DFT results

Q: What does PBE0@PBE give for Ga2AlAs3 [Imm2]?
A: The calculated band gap E_g is 2.2 eV.

Task: estimate the GGA-PBE result for Sc2HfZrCo4In2 [Amm2].
Answer: calculated band gap E_g 0.0 eV

Q: What does HSE06@PBE give for SiS2-type BeI2?
A: The calculated band gap E_g is 4.7 eV.

Q: What does PW91 give for Al4AsPS3 [P-6m2]?
A: The calculated band gap E_g is 0.0 eV.

Q: What does GGA-PBE give for the (001) surface of orthorhombic LaLuO3 (8.7 Å thick film)?
A: The calculated band gap E_g is 3.2 eV.
Experimentally, bulk LaLuO3 (perovskite, Pnma) has an optical gap of 5.6 eV.

Task: estimate the PBE0@PBE result for an ultrathin sheet of BN [P-6m2] (4 ML).
Answer: calculated band gap E_g 6.4 eV
As measured, BN (P-6m2) has an optical gap of 5.83 eV (film, 1 layer, UV-vis absorption).

Q: What does r2SCAN+D3(BJ) give for the (11-20) surface of AlB2P2As [P3m1] (3.5 Å thick film)?
A: The calculated band gap E_g is 1.8 eV.

Q: What does HSE give for a sheet of ZrSnS4 [P2/m] (4 layers)?
A: The calculated band gap E_g is 0.8 eV.

Q: What does PBE+D3(BJ) give for an ultrathin sheet of 3R-GaSe (2 ML)?
A: The calculated band gap E_g is 1.5 eV.
Measurements on GaSe (R3m) find a band gap of 3.0 eV (film, doped, 2 layers, 77 K, Scanning tunnelling spectroscopy).

Q: What does PBE+D3(BJ) give for the (010) surface of InAlB2Sb4 [Cm] (4.0 Å thick film)?
A: The calculated band gap E_g is 1.0 eV.

Task: estimate the GGA-PBE result for the (100) surface of WTaSi4 [Cmmm] (9.2 Å thick film).
Answer: calculated band gap E_g 0.0 eV

Q: What does r²SCAN give for In6P2As3Sb [Cm]?
A: The calculated band gap E_g is 0.2 eV.

Q: What does HSE06+D3(BJ) give for the (11-20) surface of Cd2SSe [P3m1] (6.4 Å film)?
A: The calculated band gap E_g is 2.8 eV.

Task: estimate the WC result for the (010) surface of Ge2SeTe [Cm] (10.1 Å thick film).
Answer: calculated band gap E_g 0.8 eV

Q: What does HSE06@PBE give for Li4SeS [P4/mmm]?
A: The calculated band gap E_g is 3.8 eV.

Q: What does PBE+rVV10L give for SnGeSi14 [Cm]?
A: The calculated band gap E_g is 0.2 eV.